With PBEsol, we obtain for S2SeTeZn4 [I-4, tetragonal] an E_f of -0.66 eV atom⁻¹.
With GW (G₀W₀@r2SCAN), we obtain for Au3Se2TaTe2 [Cmm2, orthorhombic] a computed band gap Eg of 1.35 eV.
With LDA, we obtain for LiLuNiSn [F-43m] (remark: without LO-TO splitting) a highest-frequency Γ mode without LO–TO splitting of 392 cm-1.
With HSE06, we obtain for Cd3In3P3S2Se [Cm, monoclinic] a computed band gap Eg of 1.47 eV.
With r²SCAN, we obtain for MoV [Cmm2, orthorhombic] (using the NbMo cell parameters) a DOS within ~0.2 eV of EF of 1.110 states/eV per atom, a Drude ħω_p (rms average over x, y and z) of 5.776 eV and a (ρλ)_avg over directions of 7.532 10⁻¹⁶ Ω m².
Calculations on Br4Cs3Fr2H [Cm, monoclinic] with PBEsol yield an average electron effective mass of 0.60 m_0.
With PBEsol, we obtain for Nb2SnTi [P4_2/mmc, tetragonal] a DOS within ~0.2 eV of EF of 1.573 states/eV per atom.
Calculations on chalcostibite CuSbS2 [Pnma] (-1.6% biaxial strain in the (001) plane) with HSE06 yield a lowest optical phonon frequency at Γ (imaginary shown as negative) of 33.28 cm-1.
With HSE06, we obtain for Cr3Si-type Nb3Si (ε_biax = +1% in the (001) plane) a computed band gap Eg of 0.00 eV. In experiments on unstrained Nb3Si (Pm-3n), the band gap is 0 eV (a metal, no gap).
With PET-MAD-S 1.6 (machine-learned potential), we obtain for Pb5S6Sn [C2/m, monoclinic] an E_f of -0.66 eV atom⁻¹.
With r²SCAN, we obtain for Cr4Pd [Fmmm, orthorhombic] (using the V4Pd cell parameters) (remark: without LO-TO splitting) a highest-frequency Γ mode without LO–TO splitting of 269 cm-1.
With WC, we obtain for B2 CoHf [Pm-3m, cubic] (remark: not the ground state) a net magnetic moment μ of 0.45 μB/atom.